DFT results

SnSiO4 (F-43m); MACE-MPA-0 (machine-learned potential); G_Hill 25.42 GPa; VRH-averaged elastic modulus E 70.34 GPa; single-crystal elastic constant C11 117.0 GPa; single-crystal elastic constant C12 92.66 GPa; single-crystal elastic constant C44 41.38 GPa
rock-salt SnTe (Fm-3m); GGA-PBEsol; G_Hill 30.92 GPa; VRH-averaged elastic modulus E 76.21 GPa; single-crystal elastic constant C11 137.2 GPa; single-crystal elastic constant C12 2.61 GPa; single-crystal elastic constant C44 17.26 GPa; Poisson's ratio (Voigt–Reuss–Hill average) 0.232; vs experimental value: shear modulus 19.7 GPa (ultrasonic pulse echo), Young's modulus 51.2 GPa (ultrasonic pulse echo), C11 109.3 GPa (cubic, 293 K), C12 7.5 GPa (298 K), C44 11.33 GPa (rock salt, 300 K), Poisson's ratio 0.267 (isotropic average of measured elastic constants)